DFT results

| compound | space group | system | lab value | method | remark | result |
|---|---|---|---|---|---|---|
| SrCF | C2/m | biaxially strained by -4.5% in the (001) plane | - | DFT (LDA) | - | computed minimum vertical band gap 3.755 eV |
| Cu2CdSnS4 | Ama2 | - | - | WC | doubtful: it includes the strain energy of another functional's geometry | total-energy difference E − E(ordered I-42m) 71.57 meV per atom |
| wolframite-type NiMoO4 | - | - | band gap = 1.7 eV (polycrystal, 295 K, optical reflectance edge) | mTASK | - | computed band gap Eg 1.58 eV |
| BaSrIn4O8 | P-31m | - | - | hybrid DFT (HSE06) | - | computed minimum vertical band gap 2.777 eV |
| In3AlN3As | Pm | +2.4% (100) biaxial strain, out-of-plane dimension fixed | - | DFT (r2SCAN) | - | strain energy per atom 15.47 meV per atom; mean biaxial stress (tension positive) 5.970 GPa |
| LaIr2Sn2 | I4/mmm | - | - | SOGGA | - | V/N 21.3 Å3/atom |
| C4Cl3CoO4Pb | R3 | - | - | HSE06+D3 | - | computed band gap Eg 3.50 eV |
| Ag4CuNiSn2 | Pm | uniaxial ε_[100] = +1%, ε⊥ = 0 | - | DFT (r2SCAN) | - | average distance from each atom to its closest neighbor 2.690 angstrom; shortest center-to-vertex distance in the Cu coordination polyhedron 2.656 angstrom; longest center-to-vertex distance in the Cu coordination polyhedron 3.294 angstrom |
| MnPd4Pt | C2/m | +1% biaxial strain in the (001) plane | - | DFT-PBEsol | - | longest center-to-vertex distance in the Pt coordination polyhedron 2.771 angstrom; (001) out-of-plane strain -0.805 % |
| Nb3Cu | P4/nmm | - | - | DFT (r2SCAN) | - | density of electronic states g(E) within roughly 0.2 eV on either side of the Fermi level 0.849 states/eV per atom |
| C12H14N4O6Hg | P-1 | at the lattice parameters of C12H14N4O6Zn | - | HSE06+D3(BJ) | - | electron effective mass 1.65 mₑ |
| TlNbOBr4 | C2 | +0.8% biaxial strain in the (010) plane | - | DFT (LDA) | - | direction-averaged hole mass mh (harmonic mean) 0.550 mₑ |